{"compound": "Sr4As2O", "space_group": "#139", "method": "DFT-r2SCAN", "magnetic moment [μ_B/atom]": 0.0}
{"compound": "Pt2Ag", "space_group": "#164", "method": "DFT-r2SCAN", "enthalpy of formation [eV/atom]": 0.0}
{"compound": "BaSr2(PO4)2", "space_group": "#166", "method": "DFT-r2SCAN", "enthalpy of formation [eV/atom]": -3.1}
{"compound": "beta-HfB2O5", "lab value": "bulk modulus 223 GPa (single crystal, synchrotron single-crystal X-ray diffraction in a diamond anvil cell)", "method": "DFT-r2SCAN", "bulk modulus [GPa]": 240}
{"compound": "CaAg2GeSe4 (001)", "space_group": "#111", "method": "DFT-r2SCAN", "surface energy γ [J/m²]": 0.1}
{"compound": "barium trisulfide (BaS3)", "space_group": "#113", "system": "(102) slab", "method": "DFT-r2SCAN", "surface energy γ [J/m²]": 0.4}
{"compound": "tetragonal Sr2ZnMoO6", "lab value": "band gap 2.7 eV (powder, diffuse reflectance)", "method": "DFT-HSE06", "computed minimum vertical gap between the valence and conduction bands [eV]": 3.79, "computed band gap in the presence of spin-orbit coupling [eV]": 3.63}
{"compound": "Zn2PI", "space_group": "#122", "method": "DFT-r2SCAN", "shear modulus G [GPa]": 21, "tensile modulus [GPa]": 54}
{"compound": "SrAs2O6 (11-22)", "space_group": "#162", "method": "DFT-r2SCAN", "surface energy γ [J/m²]": 0.8}
{"compound": "BaSc2F8", "space_group": "#5", "method": "DFT-r2SCAN", "enthalpy of formation [eV/atom]": -4.2}
{"compound": "Ca2BiGaO6", "space_group": "R3", "method": "DFT-r2SCAN", "magnetic moment [μ_B/atom]": 0.0}
{"compound": "BaIn6 (110)", "space_group": "#65", "method": "DFT-r2SCAN", "remark": "perhaps lowered by a distortion", "surface energy γ [J/m²]": 0.5}